Computed values

Co4PtNi5 in C2/m was studied in SevenNet-0 (machine-learned potential) (remark: without LO-TO splitting), where its highest-frequency Γ mode without LO–TO splitting equals 266 cm^-1.
In2Ga2S3Te in Pm was studied in PET-OMat-S (machine-learned potential) (remark: doubtful: it relaxed to a cell whose proportions differ from the given one's by over 8%; without LO-TO splitting), where its highest-frequency Γ mode without LO–TO splitting equals 334 cm^-1.
As measured, C10H8Br2Fe (P21) at ambient pressure has a highest zone-centre phonon of 3110 cm⁻¹ (powder, 295 K, FTIR in KBr pellet). Within rVV10, C10H8Br2Fe in P21 (at a pressure of 2 GPa) (remark: without LO-TO splitting) is found to have a highest-frequency Γ mode without LO–TO splitting of 3185 cm^-1.
Within GGA-PBEsol, CdSn4Se5 in I4/mmm (remark: without LO-TO splitting) is found to have a highest-frequency Γ mode without LO–TO splitting of 157 cm^-1.
Ta5W4Ni in P4/mmm was studied in GGA-PBEsol (remark: without LO-TO splitting), where its highest-frequency Γ mode without LO–TO splitting equals 200 cm^-1.
Sc5HfCu4 in P4/mmm was studied in PET-OMat-S (machine-learned potential) (remark: without LO-TO splitting), where its highest-frequency Γ mode without LO–TO splitting equals 218 cm^-1.
Within GGA-PBEsol, Ba2OPo in P4/nmm (remark: without LO-TO splitting) is found to have a highest-frequency Γ mode without LO–TO splitting of 366 cm^-1.
Cs4TaNb3N8 in P-4 was studied in SevenNet-l3i5 (machine-learned potential) (remark: without LO-TO splitting), where its highest-frequency Γ mode without LO–TO splitting equals 1039 cm^-1.
Within EAM (force field), CoAl2 in Fm-3m (remark: without LO-TO splitting) is found to have a highest-frequency Γ mode without LO–TO splitting of 253 cm^-1.
Within MACE-MPA-0 (machine-learned potential), V2Si in I4/mcm (remark: without LO-TO splitting) is found to have a highest-frequency Γ mode without LO–TO splitting of 319 cm^-1.
Within MACE-MPA-0+D3(BJ) (machine-learned potential), CdHg2Zn2Se5 in R3m (remark: without LO-TO splitting) is found to have a highest-frequency Γ mode without LO–TO splitting of 219 cm^-1.
TaCuSi in P63/mmc was studied in HSE (remark: without LO-TO splitting), where its highest-frequency Γ mode without LO–TO splitting equals 450 cm^-1.
Within GGA-PBEsol, Ac2SeTeF2 in P-3m1 (remark: without LO-TO splitting) is found to have a highest-frequency Γ mode without LO–TO splitting of 271 cm^-1.
Y2Mn3CoGa4 in P-4m2 was studied in PET-OMat-S (machine-learned potential) (remark: not the ground state; without LO-TO splitting), where its highest-frequency Γ mode without LO–TO splitting equals 266 cm^-1.
Zr5Cd2C3 in R-3m was studied in PET-MAD-S 1.6 (machine-learned potential) (remark: without LO-TO splitting), where its highest-frequency Γ mode without LO–TO splitting equals 546 cm^-1.
Within SevenNet-0 (machine-learned potential), Al5N2P2Sb in R3m (remark: without LO-TO splitting) is found to have a highest-frequency Γ mode without LO–TO splitting of 638 cm^-1.